At the DFT (PBE) level, ordered MgSe0.4Te0.6 (C2/m) (remark: doubtful) shows a mean high-frequency relative permittivity of 8.010 and a long-wavelength index of refraction (isotropic average) of 2.830.

At the DFT (PBE) level, delafossite CuInO2 (R-3m) shows a volume of 14.4 Å³/atom. Experiment gives it a volume of 13.60 Å³/atom (diffraction).

According to MACE-MPA-0 (machine-learned potential), Al2COZr4 (P-3m1) has a compression modulus of 127 GPa.

According to HSE06@PBE, AlO3Y (R32) has a theoretical energy gap of 5.98 eV.

According to GW (G0W0@PBE), BGaPSb (P3m1) has a theoretical energy gap of 1.23 eV.

At the MACE-MPA-0 (machine-learned potential) level, InAgZr2O6 (I-42m) shows a frequency of the lowest Γ-point optical mode (negative values denote imaginary frequencies) of -173.1 1/cm.

At the DFT (PBEsol) level, AsInPd2 (Pmn21) shows a formation energy per atom of -0.46 eV/atom.

According to MACE-MPA-0 (machine-learned potential), LiAuO (Fddd) (-0.75% uniaxial strain along [100]) has a total energy per atom referenced to zero strain of 0.203 meV atom⁻¹ and a σ_uniaxial (tensile > 0) of -0.657 GPa.